Simulation summary

Zr-Mo-Au compound Zr2MoAu (space group Fm-3m, No. 225) / MACE-MPA-0 (machine-learned potential) (remark: without LO-TO splitting) / highest phonon wavenumber at q = 0 (without LO–TO splitting): 167 cm-1
low cristobalite (SiO2) / GGA-PBEsol (remark: without LO-TO splitting) / highest phonon wavenumber at q = 0 (without LO–TO splitting): 1185 cm-1 [expt.: highest zone-centre phonon 1196 cm⁻¹ (powder, infrared spectroscopy)]
CaSb2O6 (space group C2/m, No. 12) / r²SCAN (remark: without LO-TO splitting) / highest phonon wavenumber at q = 0 (without LO–TO splitting): 785 cm-1
La-Au-Ga compound LaAuGa2 (space group R-3m, No. 166) / PET-OMAD-S (machine-learned potential) (remark: without LO-TO splitting) / highest phonon wavenumber at q = 0 (without LO–TO splitting): 177 cm-1
rubidium lithium scandium arsenide (RbLi2ScAs2) (space group P-3m1, No. 164) / MACE-MPA-0 (machine-learned potential) (remark: without LO-TO splitting) / highest phonon wavenumber at q = 0 (without LO–TO splitting): 415 cm-1
Al2SrSi2O8 (space group P-3, No. 147) / MACE-MPA-0 (machine-learned potential) (remark: without LO-TO splitting) / highest phonon wavenumber at q = 0 (without LO–TO splitting): 1141 cm-1
LaFe2C2 (space group I4/mmm), +1.5% biaxial strain in the (001) plane / GGA-PBEsol (remark: without LO-TO splitting) / highest phonon wavenumber at q = 0 (without LO–TO splitting): 607 cm-1
orthorhombic CuGeO3 (space group Pmma, No. 51), -1.5% axial strain along [010] at fixed cross-section / HSE06+D3(BJ) (remark: not the ground state; without LO-TO splitting) / highest phonon wavenumber at q = 0 (without LO–TO splitting): 905 cm-1 [expt.: unstrained CuGeO3 (Pmma): highest zone-centre phonon 879 cm⁻¹ (Raman scattering)]
beryllium lead sulfide (BePbS2) (space group Pmc2_1, No. 26) / PET-MAD-S 1.6 (machine-learned potential) (remark: without LO-TO splitting) / highest phonon wavenumber at q = 0 (without LO–TO splitting): 576 cm-1
Nb3Ta3As3Sb2P (space group C2, No. 5), at 2 GPa / r²SCAN (remark: without LO-TO splitting) / highest phonon wavenumber at q = 0 (without LO–TO splitting): 355 cm-1
AlTaO4 (space group Cmmm) / r²SCAN (remark: without LO-TO splitting) / highest phonon wavenumber at q = 0 (without LO–TO splitting): 860 cm-1
CdZn2Se2Te (space group P3m1) / GGA-PBEsol (remark: without LO-TO splitting) / highest phonon wavenumber at q = 0 (without LO–TO splitting): 214 cm-1